First-principles data

With DD-r2SCANH with spin-orbit coupling, we obtain for Cd3ZnGe4O12 in R3 a calculated E_gap of 4.58 eV.
Calculations on cubic MoN4Sc2 in Fd-3m, No. 227 with DFT-HSE06 yield a calculated E_gap of 1.65 eV.
Calculations on monoclinic GeLi3N2Sr in P21/m, No. 11 with r2SCAN+rVV10 yield a calculated E_gap of 0.00 eV.
Calculations on monoclinic Ba2F4MoO3 in Cc, No. 9 with GW (G₀W₀@r2SCAN) yield a calculated E_gap of 5.61 eV.
With DFT-HSE06, we obtain for rhombohedral Br8GePb3 in R-3m, No. 166 a calculated E_gap of 2.76 eV.
With DD-RSH-CAM with spin-orbit coupling, we obtain for trigonal As2Li2Th in P-3m1, No. 164 a calculated E_gap of 1.13 eV.
With DFT-r2SCAN, we obtain for cubic BiLiSe2 in Fd-3m, No. 227 a calculated E_gap of 1.86 eV.
With r2SCAN+rVV10, we obtain for Ti8CO4 in P-4m2 a calculated E_gap of 0.00 eV.
Calculations on cubic O6Ra2SbSc in Fm-3m, No. 225 with DFT-HSE06 yield a calculated E_gap of 5.04 eV.
With r2SCAN+rVV10, we obtain for Ca3Sn4Te7 in R-3m a calculated E_gap of 0.93 eV.
Calculations on monoclinic AgNaSe4Y2 in P2/m, No. 10 with DFT-HSE06 yield a calculated E_gap of 2.45 eV.
With DFT-r2SCAN, we obtain for BaMg2Ag4Si2 in P4/mmm a calculated E_gap of 0.00 eV.
With DFT-HSE06, we obtain for 3R-molybdenum ditelluride in R3m, No. 160 a calculated E_gap of 1.28 eV. Experiment gives MoTe2 (2H hexagonal, P63/mmc) a band gap of 0.83 eV.
With G0W0 with spin-orbit coupling, we obtain for monoclinic GaPSi3 in Cc, No. 9 a calculated E_gap of 1.35 eV.
Calculations on monoclinic GeS2Sr in P21/c, No. 14 with r2SCANh yield a calculated E_gap of 2.32 eV.
Calculations on Li2TcN3 in Cmc21 with DFT-HSE06 yield a calculated E_gap of 2.45 eV.
With DFT-r2SCAN, we obtain for orthorhombic Al2CaLa5 in Amm2, No. 38 a calculated E_gap of 0.00 eV.
Calculations on trigonal AcGa2H in P3m1, No. 156 with DFT-r2SCAN yield a calculated E_gap of 0.00 eV.
With DFT-HSE06, we obtain for monoclinic B2LiNa5P4 in P21, No. 4 a calculated E_gap of 2.56 eV.
With DFT-HSE06, we obtain for rhombohedral GaLaSe2 in R-3m, No. 166 a calculated E_gap of 1.39 eV.
With DFT-r2SCAN, we obtain for cubic MoRhTi2 in Fm-3m, No. 225 a calculated E_gap of 0.00 eV.
Calculations on trigonal In4N4Sc5Zr3 in P3m1, No. 156 with DFT-PBEsol yield a calculated E_gap of 0.00 eV.
Calculations on cubic H6La2Ni in Fm-3m, No. 225 with DFT-r2SCAN yield a calculated E_gap of 0.00 eV.
Calculations on monoclinic AlKO6Si2 in P21, No. 4 with DFT-r2SCAN yield a calculated E_gap of 5.44 eV.